formula, symmetry, case, theory, volume per atom [Å³/atom], measured
Si2TaTi, P2/m, -, PET-OMat-S (machine-learned potential), 16, -
As4CdMgSi2, I-4, -, Hartree-Fock, 25, -
Al3AsP2, P6_3mc, -, LDA, 21, -
A15 Nb3Sb, -, at p = 2 GPa, OFR2, 18, Nb3Sb (Pm-3n) at ambient pressure: volume 18.19 Å³/atom (diffraction)
AlGaNa2Te4, I-42m, -, SevenNet-l3i5+D3(BJ) (machine-learned potential), 27, -
FrHgNaS2, I-4m2, -, PET-MAD-S 1.6+D3(BJ) (machine-learned potential), 29, -
AsO3Y, R3m, -, r²SCAN, 17, -
GaPdZr, Cm, -, PET-OMat-S (machine-learned potential), 17, -
cubic Laves phase Al2Ca, -, -, MS-PBEl, 22, volume 21.49 Å³/atom (diffraction)
LaO6TaTi, P-31c, "biaxial ε∥ = +0.5%, (0001) plane", PET-OMAD-S (machine-learned potential), 13, -
LuTlSSe, P-6m2, -, SevenNet-l3i5 (machine-learned potential), 27, -
Mg2ZnO3, I4/mmm, at 8 GPa, SCAN+rVV10, 9, -
pyrophyllite dehydroxylate (Al2O11Si4), -, -0.75% strain applied along the [010] axis, r2SCAN+D3(BJ), 13, unstrained Al2O11Si4 (P-1): volume 13.06 Å³/atom (diffraction)
SiTiW, I4mm, -, optB88-vdW, 15, -
Mg4Pt3AuGa2, C2, +3% biaxial strain in the (001) plane, GGA-PBEsol, 18, -
AlGe2NiSr, I4mm, -, MACE-MPA-0 (machine-learned potential), 20, -
AgAlGaRu, F-43m, -, HSE03, 15, -
V3RuN, Pm-3m, -, PET-MAD-S 1.6 (machine-learned potential), 12, -
Fe3Pb, P6_3/mmc, -, r²SCAN, 15, -
Mg3Hf3NiPd5, Cmm2, -, GGA-PBEsol, 17, -
C4TaZr3, Pm-3m, -, r2SCAN-L, 13, -
C4HfNbTa2, Pmm2, -, r2SCAN+SOC, 11, -
Ba2INaO6, Fm-3m, -, r2SCANh+SOC, 14, -
NSYZn, R-3m, -, PET-OMat-S+D3(BJ) (machine-learned potential), 17, -